When the Ti-Ga-Sn compound Ti4GaSn (P-6m2) (-0.5% isotropic strain within the (0001) plane) is calculated with PET-MAD-S 1.6 (machine-learned potential), the V/N is 17 Å^3/atom.

We ran rev-vdW-DF2 on ordered PbSn3Se3.5S0.5 (Cm) and found that its directional harmonic mean hole mass ⟨1/m_h*⟩⁻¹ is 0.127 mₑ.

When Nb2Co4Si3 (niobium cobalt silicide) (P-3m1) is calculated with PBEsol, the V/N is 12 Å^3/atom.

We ran LDA on PuSn3 (Pm-3m) (remark: not the ground state) and found that its E_f is -0.5 eV per atom.

We ran rev-vdW-DF2 on ordered W0.75Mo0.25Se1.5Te0.5 (Pmm2) (+6.75% shear, axes [010] and [001]) and found that its theoretical smallest direct gap is 0.878 eV.

In experiments on C8H20Cu2I2N4S4 (P-1), the volume is 12.75 Å³/atom (296 K, diffraction). We ran r2SCAN+D3(BJ) on C8H20Cu2I2N4S4 (P-1) and found that its V/N is 12 Å^3/atom.

When TiMnFePt (F-43m) (+0.75% biaxial strain in the (001) plane) is calculated with r2SCAN (remark: doubtful), the magnetic moment per atom is 1.3 μB per atom.

When BaSr2FeO5 (Immm) (spins alternating (001) planes) is calculated with SCAN+rVV10, the theoretical E_gap is 0.0 eV.

When Na2H4InO4F (P4/nmm) is calculated with r2SCAN, the E_f is -1.6 eV per atom.

In experiments on unstrained BaFeO3 (cubic perovskite, Pm-3m), the saturation moment per atom is 0.7 μB (powder, in a saturating field, magnetisation). We ran r2SCAN on cubic BaFeO3 (Pm-3m) (uniaxially strained by -1.2% along [111]) and found that its magnetic moment per atom is 0.8 μB per atom.

When Bi2SbS4 (Imma) (-1% uniaxial strain along [100]) is calculated with r2SCAN, the unit-cell edge length a is 7.837 Å, the lattice parameter b is 11.15 Å, the lattice parameter c is 8.511 Å, the ρ_calc is 5.967 g/cc, the ⟨d_NN⟩ is 2.806 Å and the distance from bismuth to the closest atom in its first coordination shell is 2.789 Å.

We ran LDA on VWGe4 (C2/m) (-2.4% biaxial strain in the (100) plane, other dimensions held) and found that its electronic DOS in a window of about ±0.2 eV centered on the Fermi energy is 0.365 states/eV per atom.

We ran mBEEF on Mn4GaGe3 (manganese gallium germanide) (R3) and found that its electronic DOS in a window of about ±0.2 eV centered on the Fermi energy is 0.618 states/eV per atom, its spin polarization near the Fermi level is -40.00 % and its maximum atom-resolved spin moment is 2.925 Bohr magnetons.

As measured, Xe (solid) has a band gap of 9.3 eV (solid, at zero pressure). We ran TM on Xe (P63/mmc) (under 4 GPa) and found that its theoretical E_gap is 6.7 eV.

We ran OFR2 on ordered NaIn0.5Al0.5Se2 (I-4) and found that its theoretical E_gap is 2.2 eV.

We ran PBEsol+U on Mn2P2O7 (P21/c) and found that its directional harmonic mean hole mass ⟨1/m_h*⟩⁻¹ is 1.345 mₑ and its maximum atom-resolved spin moment is 4.708 Bohr magnetons.